Calculated properties

Within vdW-DF2, Sn3HgCs2Se8 (P212121, #19) is found to have a formation energy per atom of -0.58 eV atom⁻¹.

IrNa2O3 (C2/m, #12) was studied in HSE06, where its formation energy per atom equals -1.22 eV atom⁻¹.

Within r2SCANh, orthorhombic FeYO3 (Pnma, #62) is found to have a formation energy per atom of -2.90 eV atom⁻¹.

NbF5 (C2/m, #12) was studied in SCAN, where its formation energy per atom equals -3.35 eV atom⁻¹. Experiment gives NbF5 (C2/m) a formation enthalpy of -1810 kJ/mol (298 K).

Within revPBE, InTlP2Se6 (P-1, #2) (remark: it relaxed far from the starting structure) is found to have a formation energy per atom of -0.28 eV atom⁻¹.

Within vdW-DF-cx, rock-salt CaO (Fm-3m) is found to have a formation energy per atom of -3.14 eV atom⁻¹. Experiment gives it a formation enthalpy of -635.5 kJ/mol (298.15 K).

D023 Al3Hf was studied in B3LYP, where its formation energy per atom equals -0.46 eV atom⁻¹. In experiments on it, the formation enthalpy is -148 kJ/mol (powder, 300 K, high-temperature direct drop calorimetry).

Within revPBE, hexagonal La2O2S (P-3m1, #164) is found to have a formation energy per atom of -3.04 eV atom⁻¹. Experiment gives La2O2S (P-3m1) a formation enthalpy of -1724 kJ/mol (powder, average of compiled experimental values).

hexagonal Laves phase Os2Sc was studied in PET-OMATPES (a learned potential that was trained on r2SCAN), at its own relaxed structure and not DFT's, where its formation energy per atom equals -0.44 eV atom⁻¹.

Sn2Na3ClF6 (R-3c, #167) was studied in PBE, where its formation energy per atom equals -2.38 eV atom⁻¹.

Within vdW-DF3-opt2, FeB-type YNi (Pnma) is found to have a formation energy per atom of -0.49 eV atom⁻¹.

mullite-type Mn2BiO5 was studied in PBE, where its formation energy per atom equals -1.59 eV atom⁻¹.